Ti2Co2Ga10H (space group I4mm, No. 107) by r2SCAN meta-GGA → volume per atom 14.1 Å³/atom
SrTa2O4 (space group Pmmn) by r2SCAN meta-GGA → volume per atom 13.3 Å³/atom
Tl2Ba2Te3 (space group I213, No. 199) by r2SCAN+rVV10 → volume per atom 39.6 Å³/atom
PbSe2O5 (space group C2/c, No. 15) by r2SCAN+rVV10 → formation energy from the elements -0.98 eV/atom
FeSi-type RuGe by HSE06 hybrid DFT → calculated Eg 0.61 eV; vs expt.: band gap = 0.15 eV (B20 cubic, ceramic, electrical resistivity)
double perovskite Sr2NdTaO6 by HSE06 hybrid DFT (remark: 4f levels left out) → calculated Eg 5.29 eV
Sr16Ge3As2Te7(2 1 -1) surface (space group P1, No. 1) by r2SCAN+rVV10 (remark: may be polar) → surface energy σ 0.71 J/m²
cubic Laves phase CuBe2(3 1 1) surface by r2SCAN meta-GGA → E_vac − EF 4.96 eV
Sr2PbO4 (space group Pbam, No. 55) by r2SCAN meta-GGA → mass per unit volume 6.75 g/cm^3, energy relative to competing phases -41 meV atom⁻¹, cohesive energy per atom 4.81 eV/atom
Ba2Sn2Bi (space group Cmmm, No. 65) by r2SCAN+rVV10 → E_form of the lowest-energy stoichiometric antisite pair 0.67 eV
Pt3AgSn4(10-12) surface (space group P-3m1, No. 164) by r2SCAN meta-GGA → surface energy σ 1.02 J/m²
Pd2S (space group P-3m1) by r2SCAN meta-GGA → calculated Eg 0.00 eV
SrLaAlTiO6(2 1 1) surface (space group P4bm, No. 100) by r2SCAN meta-GGA → surface energy σ 1.50 J/m²
BaGeN2 (space group Cmce, No. 64) by r2SCAN meta-GGA → mass per unit volume 5.96 g/cm^3, energy relative to competing phases -85 meV atom⁻¹, cohesive energy per atom 4.56 eV/atom
Mg2InO2(BO3) (space group Pbam, No. 55), ion: Mn2+ by a hybrid's calculation of manganese's light (HSE06 ΔSCF on r2SCAN+U's structure, scaled to measurement) → Mn²⁺ emission energy 1.6 eV
YSbO2S (space group Pnma, No. 62) by HSE06+D3 → volume per atom 17.0 Å³/atom
NaLaO(SO4) (space group P21/c) by r2SCAN meta-GGA → stabilisation energy of the self-trapped hole relative to the delocalised hole 0.88 eV, hole polaron level above the VBM 2.07 eV
Cu2Ga (space group P-62m) by r2SCAN meta-GGA → mass per unit volume 8.67 g/cm^3, energy relative to competing phases 34 meV atom⁻¹, cohesive energy per atom 3.63 eV/atom, Fermi-level density of states 0.25 per eV per atom
Mg3Cu2 (space group P4132, No. 213) by r2SCAN meta-GGA → formation energy from the elements -0.04 eV/atom
Sr2ZrSnO6 (space group P21/c) by HSE06 hybrid DFT → calculated minimum direct energy gap 6.00 eV, calculated Eg^SOC 5.93 eV
ScHf2S6 (space group P-3m1, No. 164) by RPBE (remark: on (0001)) → zero-charge potential calculated with the RPBE functional 1.42 V, RPBE electric double-layer capacitance 7.3 μF/cm²
ScZn2(10-11) surface (space group P6/mmm, No. 191), slab: large by BEEF-vdW, on RPBE's structures → energy of adsorption Ead of chlorine at the BEEF-vdW level -2.17 eV, OH adsorption energy (BEEF-vdW) -1.46 eV, BEEF-vdW adsorption energy difference E_ads(Cl) − E_ads(OH) -0.71 eV
Ti9Si12Se2S (space group Imm2) by r2SCAN meta-GGA → mass per unit volume 4.43 g/cm^3, energy relative to competing phases 26 meV atom⁻¹, cohesive energy per atom 5.18 eV/atom, Fermi-level density of states 0.30 per eV per atom
Zn3V2O8 (space group P-1, No. 2) by r2SCAN meta-GGA → mass per unit volume 4.43 g/cm^3, energy relative to competing phases 24 meV atom⁻¹, cohesive energy per atom 4.93 eV/atom; vs expt.: Zn3V2O8 (Cmce): density = 5000 kg/m³, or 5 g/cm³